Crystal, Space group, Case, experiment, Method, Remark, Result
YLuSi2O7, "C2, monoclinic", uniaxial strain ∥ [001]: +0.8%, -, GGA-PBEsol, -, "reciprocal of the direction-averaged inverse hole effective mass 2.691 mₑ; energy relative to the unstrained structure 0.275 meV/atom; σ (uniaxial, tension positive) 1.014 GPa"
Ga6SbBi5, "Cm, monoclinic", uniaxial strain ∥ [010]: -1.5%, -, GGA-PBEsol, -, atomic volume 30.9 Å^3/atom
CaPbSn2O6, P4/mmm, -, -, GGA-PBEsol, -, formation energy -1.83 eV per atom
Bi2SeTe2, -, nanosheet, -, MS2, -, calculated lowest direct band-gap energy E_dir 1.334 eV
AgIn, Pm-3m, -, -, GGA-PBEsol, doubtful, average vF 12.00 10⁵ m/s
Ta3Nb3Si4, Amm2, +0.8% biaxial strain in the (001) plane, -, GGA-PBE, -, atomic volume 16.1 Å^3/atom
TaVSe5, I4mm, at 2 GPa, -, rev-vdW-DF2, -, atomic volume 35.3 Å^3/atom
beta-tritin tetranitride, -, "(11-20) biaxial strain, ε = -2%", -, DFT-LDA, -, energy relative to the unstrained structure 8.565 meV/atom; average in-plane stress (σxx + σyy)/2 (tensile > 0) -4.391 GPa
Zr2Al, I4/mcm, +1.6% biaxial strain in the (001) plane, -, GGA-PBEsol, -, atomic volume 20.6 Å^3/atom
L12 FeCu3, "Pm-3m, cubic", -, -, optB88-vdW, not the ground state, density of states within about 0.2 eV of the Fermi energy 1.486 states/eV per atom; average vF 1.646 10⁵ m/s; spin polarization near the Fermi level -85.56 %; maximum local spin moment 2.548 Bohr magnetons
Cd3MgS3Se, "R3m, rhombohedral", -, -, GGA-PBEsol, -, effective mass of electrons 0.14 mₑ
Ti-Ni-Al compound Ti3Ni3Al2, "Pm, monoclinic", -, -, GGA-PBEsol, -, atomic volume 13.3 Å^3/atom
wurtzite H4NF, -, -, volume 10.17 Å³/atom (diffraction), GGA-PBE, -, atomic volume 10.4 Å^3/atom
AlGa2Sb3Se9, -, sheet, -, GGA-PBEsol, doubtful, ionization potential (IP) 5.52 eV
MgGe2SiO5, P3m1, -, -, optB88-vdW, doubtful: it includes the strain energy of another functional's geometry, formation energy -1.69 eV per atom
SnSi2O6, "C222, orthorhombic", -, -, GGA-PBEsol, doubtful, reciprocal of the direction-averaged inverse hole effective mass 1.931 mₑ
SnCdSSe, -, "nanosheet, -1.6% in-plane biaxial strain", -, PW91, -, calculated lowest direct band-gap energy E_dir 0.492 eV
Ag-Cu-Au-Sn compound AgCuAu2Sn2, "Immm, orthorhombic", -, -, GGA-PBE, -, longest Sn–neighbour distance in the first coordination sphere 3.116 Å
LiBr, -, sheet, -, GGA-PBEsol, -, ionization potential (IP) 7.31 eV
beryllium zinc sulfide (BeZn3S4), "P3m1, trigonal", "+2% biaxial strain parallel to (11-20), zero out-of-plane strain", -, r²SCAN, -, reciprocal of the direction-averaged inverse hole effective mass 0.555 mₑ; energy relative to the unstrained structure 8.287 meV/atom; average in-plane stress (σxx + σyy)/2 (tensile > 0) 3.653 GPa
Hf-Cd compound HfCd2, "Fd-3m, cubic", -, -, DFT-LDA, -, density of states within about 0.2 eV of the Fermi energy 1.260 states/eV per atom
Ga6PAs2Sb3, "Pm, monoclinic", -, -, PET-OMat-S (machine-learned potential), -, Hill-averaged shear modulus GH 32.56 GPa; E_VRH 80.71 GPa; polycrystalline Poisson's ratio ν (Hill average) 0.239; Vickers hardness HV from an empirical formula 4.917 GPa; longitudinal acoustic velocity (polycrystalline average) 4.331 km/s; vt (polycrystal) 2.535 km/s
cadmium monosulfide, "P6_3mc, hexagonal", "(10-10) biaxial strain, ε = +0.5%", unstrained CdS (F-43m): volume 24.81 Å³/atom (diffraction), GGA-PBE, -, atomic volume 26.2 Å^3/atom
Cd5S4Te, "R3m, rhombohedral", -, "CdS0.8Te0.2 (alloy, wurtzite, P63mc): optical gap 2.0 eV (film, direct allowed transition, optical transmission)", vdW-DF-cx, -, calculated electronic band gap 0.00 eV
4H-metallic silver, "P6_3/mmc, hexagonal", -, -, GGA-PBEsol, -, density of states within about 0.2 eV of the Fermi energy 0.272 states/eV per atom; average vF 13.61 10⁵ m/s; total energy with respect to the body-centered cubic phase -30.07 meV/atom
europium nickel silicide (Eu3Ni6Si2), "Im-3m, cubic", -, -, PBE+U, -, atomic volume 16.5 Å^3/atom
ZrSi5N8, "I-4, tetragonal", -, -, GFN1-xTB (tight binding), -, effective mass of electrons 4.13 mₑ
Ni-Cu compound Ni2Cu3, "I4/mmm, tetragonal", uniaxial strain ∥ [110]: +2%, -, GGA-PBEsol, doubtful, density of states within about 0.2 eV of the Fermi energy 0.804 states/eV per atom
MgZn2O3, P3m1, -2.4% biaxial strain in the (0001) plane, -, GGA-PBEsol, -, reciprocal of the direction-averaged inverse hole effective mass 0.731 mₑ; energy relative to the unstrained structure 9.624 meV/atom; average in-plane stress (σxx + σyy)/2 (tensile > 0) -5.355 GPa
lead hafnium titanium oxide (Pb2HfTiO6), "Fm-3m, cubic", "+2.25% biaxial strain parallel to (001), zero out-of-plane strain", -, SevenNet-l3i5 (machine-learned potential), -, energy relative to the unstrained structure 15.55 meV/atom; average in-plane stress (σxx + σyy)/2 (tensile > 0) 7.779 GPa
GeSSe, -, "nanosheet, +1.6% in-plane biaxial strain", -, GGA-PBEsol, doubtful, electron affinity (EA) 5.63 eV
InGaN2, P3m1, -, -, MACE-MPA-0 (machine-learned potential), without LO-TO splitting, highest phonon wavenumber at q = 0 (without LO–TO splitting) 634 1/cm